{"compound": "Zr2In2N", "space_group": "R-3m, No. 166", "method": "DFT-r2SCAN", "ρ_0 × λ (∥ c) [10⁻¹⁶ Ω m²]": 18.93}
{"compound": "ZnPbPAs", "space_group": "R3m, No. 160", "method": "DFT-PBEsol", "volume [Å3/atom]": 24.7}
{"compound": "HfZrCTe", "space_group": "P-6m2, No. 187", "method": "DFT-PBEsol", "volume [Å3/atom]": 17.3}
{"compound": "R-niobia", "space_group": "C2/m, No. 12", "method": "rVV10", "calculated bandgap [eV]": 2.15, "experiment": "Nb2O5 (amorphous): band gap = 3.4 eV"}
{"compound": "Sr2SnO4", "space_group": "P21/m", "method": "DFT-HSE06", "calculated minimum direct energy gap [eV]": 4.166, "experiment": "Sr2SnO4 (Cmce): optical gap = 4.6 eV (roughly, at an unstated temperature, by optical absorption)"}
{"compound": "ZrCo2As2", "space_group": "I4/mmm, No. 139", "method": "DFT-PBEsol", "density of states N(E) averaged over approximately E_F ± 0.2 eV [states/eV per atom]": 0.482, "spin polarization near the Fermi level [%]": -8.63, "isotropic shear modulus μ (Hill approximation) [GPa]": 52.61, "polycrystalline Young's modulus (Hill) [GPa]": 143.2, "elastic stiffness constant C11 [GPa]": 267.9, "elastic stiffness constant C12 [GPa]": 103.3}
{"compound": "Tl3BiS4", "space_group": "I4/mmm, No. 139", "method": "DFT (LDA)", "calculated bandgap [eV]": 0.00}
{"compound": "Ba3SrBe2As4", "space_group": "Cm, No. 8", "method": "DFT-PBEsol", "density of states N(E) averaged over approximately E_F ± 0.4 eV [states/eV per atom]": 0.140, "highest Gamma-point phonon wavenumber of the calculated cell [cm⁻¹]": 508.2, "formation energy referenced to the Cmc21 phases of Sr2BeAs2 and Ba2BeAs2 [meV per atom]": 7.133}